Q: What does DFT-PBE give for Pb2TeS [R-3m]?
A: The E$_{f}$ is -0.46 eV atom⁻¹.

Task: estimate the PET-OMAD-S+D3(BJ) (machine-learned potential) result for a neutral H interstitial in ZnSe [P6422] (24-atom cell, Zn-rich).
Answer: energy of formation 1.19 eV

Task: estimate the HSE06@PBE result for a 2D slab of BN (boron nitride) [P-6m2, #187] (3 monolayers).
Answer: ionisation energy 6.60 eV

Task: estimate the HSE06@PBE result for the (010) surface of Ga2AlPAs2 [Cm] (5.9 Å film).
Answer: calculated electronic band gap 1.02 eV

Task: estimate the DFT (LDA) result for the (11-20) SnPbSTe surface [R3m, #160] (8.8 Å thick film).
Answer: conduction band minimum below the vacuum level 4.04 eV

Q: What does HSE06@PBE give for the (010) surface of SnSiO4 [Cmmm] (6.4 Å film)?
A: The calculated minimum direct band gap is 3.373 eV.

Q: What does DFT (r2SCAN) give for carbon at the nitrogen position (site 8 of 8) in GeSi$_{5}$N$_{8}$ [Pm, #6] (1 of 16 replaced)?
A: The net spin magnetisation per cell is 1 Bohr magnetons and the largest local spin magnetic moment μ$_{spin}$ is 0.411 Bohr magnetons.

Q: What does vdW-DF-cx give for Ni$_{3}$Al$_{4}$ [C2/m, #12] (remark: without LO-TO splitting)?
A: The top zone-centre optical mode is 375 cm-1.

Task: estimate the MACE-MPA-0+D3(BJ) (machine-learned potential) result for chlorine at the iodine position in demicheleite-(I) (bismuth sulfide iodide) [Pnma, #62] (1 of 8 replaced).
Answer: substitution energy E$_{sub}$ -0.38 eV

Q: What does DFT (r2SCAN) give for a neutral silicon vacancy (site 1 of 2) in MoSiC$_{2}$ [P3m1, #156] (simulation box of 32 atoms)?
A: The DOS within ~0.4 eV of E$_{F}$ is 0.400 states/eV per atom.

Task: estimate the SevenNet-0 (machine-learned potential) result for a neutral manganese vacancy in LiMnAs [P4/nmm, #129] (24-atom supercell, elemental reference states).
Answer: energy of formation 0.30 eV

Q: What does DFT-PBE give for Sn$_{3}$SiC$_{4}$ [P-43m, #215]?
A: The total (electronic + ionic) dielectric constant is 13.5.

Task: estimate the r2SCAN+rVV10 result for neutral antisite molybdenum on the tungsten sublattice in WMoSe$_{4}$ [P-6m2, #187] (24-atom simulation cell, +0.75% equibiaxial strain parallel to (0001)).
Answer: calculated widest DOS gap near the Fermi level E$_{F}$ 0.850 eV and calculated energy of the lowest unoccupied state relative to the highest occupied state 0.850 eV
Experiment gives Mo0.5W0.5Se2 (monolayer, P63/mmc) an optical gap of 1.57 eV (monolayer, 300 K, photoluminescence).

Task: estimate the DFT-PBEsol result for neutral antisite antimony on the zinc sublattice in Sr$_{3}$Zn$_{4}$Sb$_{4}$ [C2/m, #12] (simulation box of 33 atoms).
Answer: average nearest-neighbor outward relaxation at the defect site 0.168 Å and displacement d$_{max}$ of the most displaced host atom 0.980 Å

Task: estimate the DFT-PBEsol result for the (010) Na$_{3}$In$_{2}$CoO$_{6}$ surface [C2/m, #12] (9.4 Å thick film).
Answer: γ$_{surf}$ 1.30 J m⁻²

Q: What does DFT-PBE give for the (11-20) surface of In2GaAlN4 [P3m1] (5.1 Å film)?
A: The ionisation energy is 5.16 eV.